Simulation summary

We ran HSE06 hybrid DFT on Ir₂NiPt (I4̄m2, No. 119) ((001)-plane biaxial strain: +0.75%) and found that its theoretical E_gap is 0.00 eV. When BeZn2STe2 (P63mc) (-3% biaxial strain in the (11-20) plane) is calculated with SCAN, the theoretical E_gap is 0.75 eV. We ran GGA-PBEsol on IrPTe (P2₁3, No. 198) (at the lattice parameters of IrAsTe) and found that its theoretical E_gap is 0.90 eV. We ran HSEsol on As₂BiLa₃ (P3̄m1, No. 164) and found that its theoretical E_gap is 0.00 eV. When ordered TaW₀.₅Mo₀.₅N₂ (Pmm2, No. 25) is calculated with GGA-PBEsol, the theoretical E_gap is 0.00 eV. We ran r2SCAN meta-GGA on LaAl (Pm-3m) (on the lattice of YAl) and found that its theoretical E_gap is 0.00 eV. Experimentally, unstrained LaAl (Cmcm) has a band gap of 0 eV (a metal, no gap). When LuO₄V (P2/c, No. 13) is calculated with HSE06 hybrid DFT, the theoretical E_gap is 3.32 eV. In the lab, LuO4V (I41/amd) shows a band gap of 3.8 eV (single crystal). When CSi (Imm2, No. 44) ((001)-plane biaxial strain: +1.5%) is calculated with SCAN0, the theoretical E_gap is 1.89 eV. Experiment gives unstrained CSi (hexagonal, P63mc) a band gap of 2.86 eV (single crystal, 300 K, indirect, optical absorption). When anhydrite (CaO₄S) (Cmcm, No. 63) (uniaxial [100] strain of +1.6%, laterally clamped) is calculated with LC-ωPBE, the theoretical E_gap is 13.82 eV. We ran HISS on Ir₃NiRu₂Sc₆ (C2/m, No. 12) and found that its theoretical E_gap is 0.00 eV. We ran N12-SX on MgZnS2 (I-42d) and found that its theoretical E_gap is 4.20 eV. When As₄OS₃ (P1, No. 1) is calculated with N12-SX, the theoretical E_gap is 1.12 eV. We ran r2SCAN meta-GGA on AlVO4 (P2/c) and found that its theoretical E_gap is 1.77 eV. When YSAt (P21/m) (on the lattice of BiSAt) is calculated with HSE03, the theoretical E_gap is 3.25 eV. We ran GGA-PBEsol on SSn₆Te₅ (P3̄m1, No. 164) ((101̄0)-plane biaxial strain: -3%) and found that its theoretical E_gap is 0.00 eV. When ordered Sn₀.₁₂₅Si₀.₈₇₅ (I4̄2m, No. 121) ((001)-plane biaxial strain: -2%) is calculated with DFT-LDA, the theoretical E_gap is 0.34 eV. When Sc6Al2BO (Fm-3m) is calculated with GGA-PBEsol, the theoretical E_gap is 0.00 eV. We ran DFT-LDA on Pt3Au2 (R-3m) (+3% shear strain between [11-20] and [0001]) and found that its theoretical E_gap is 0.00 eV. We ran TM on BiCuO₂ (P6₃/mmc, No. 194) (at the lattice parameters of YCuO₂) and found that its theoretical E_gap is 0.24 eV. When HfHg₃N₆Ti₂ (C2/m, No. 12) is calculated with RS-DDH, the theoretical E_gap is 0.80 eV. When thortveitite (O₇Sc₂Si₂) (uniaxial [001] strain of +1%, laterally clamped) is calculated with B1WC, the theoretical E_gap is 6.08 eV. When Ta2NbV3Mn6 (Cmmm) (+2% biaxial strain in the (010) plane) is calculated with r2SCAN meta-GGA, the theoretical E_gap is 0.00 eV. We ran r²SCAN+rVV10 on Hg4ZnS4Se (R3m) (on the lattice of Cd4ZnS4Se) (remark: doubtful: the gap is so narrow that the bands may be crossed or inverted) and found that its theoretical E_gap is 0.08 eV. We ran HSE06 hybrid DFT on Pb₃Se₄Sn₂Te (R3m, No. 160) ([0001]–[11̄00] shear strain: +2.25%) and found that its theoretical E_gap is 0.47 eV.